First-principles data

At the GFN1-xTB (tight binding) level, orthorhombic Al2PAs in Pmn21 shows an elastic Debye temperature of 390.2 K. At the r2SCAN level, hexagonal NbAlCo in P63/mmc (on the lattice of NbRuCo) shows an elastic Debye temperature of 464.6 K. According to PBEsol, V4CrMo in Cmmm has an elastic Debye temperature of 406.5 K. According to PBEsol, NaHS in P21/m has an elastic Debye temperature of 280.9 K. According to PBEsol, hexagonal tantalum diboride has an elastic Debye temperature of 659.9 K. In experiments on it, the Debye temperature is 452 K (calorimetric, low-temperature heat capacity). According to PBEsol, monoclinic Sc4H11F in Cm has an elastic Debye temperature of 764.6 K. At the r2SCAN level, titanium dioxide-II in Pbcn shows an elastic Debye temperature of 728.3 K. In the lab, TiO2 (phase not stated) shows a Debye temperature of 760 K (calorimetric, low-temperature limit). According to HSE06, MnCoP2 in P4/mmm (at 6 GPa) has an elastic Debye temperature of 584.5 K. According to MACE-MPA-0 (machine-learned potential), tetragonal YFeCd5 in P4/mmm (remark: not the ground state) has an elastic Debye temperature of 218.7 K. According to r2SCAN, orthorhombic La4Au3Ag in Pmm2 has an elastic Debye temperature of 134.8 K. At the PBEsol level, YB6 in Pm-3m shows an elastic Debye temperature of 731.3 K. In the lab, it shows a Debye temperature of 706 K (CaB6-type cubic, single crystal, calorimetric, low-temperature specific heat). According to PBEsol, hexagonal YPdP in P-6m2 has an elastic Debye temperature of 346.7 K. According to r2SCAN, orthorhombic ytterbium(II) bromide in Pnnm has an elastic Debye temperature of 161.4 K. At the r2SCAN level, rhombohedral In6GaAs7 in R3 shows an elastic Debye temperature of 259.4 K. At the PET-MAD-S 1.6 (machine-learned potential) level, cubic tungsten carbide in Fm-3m shows an elastic Debye temperature of 432.6 K. When WC (P-6m2) is measured, the Debye temperature is 453 K. At the r2SCAN level, rhombohedral BaZn2Si in R3m shows an elastic Debye temperature of 274.7 K.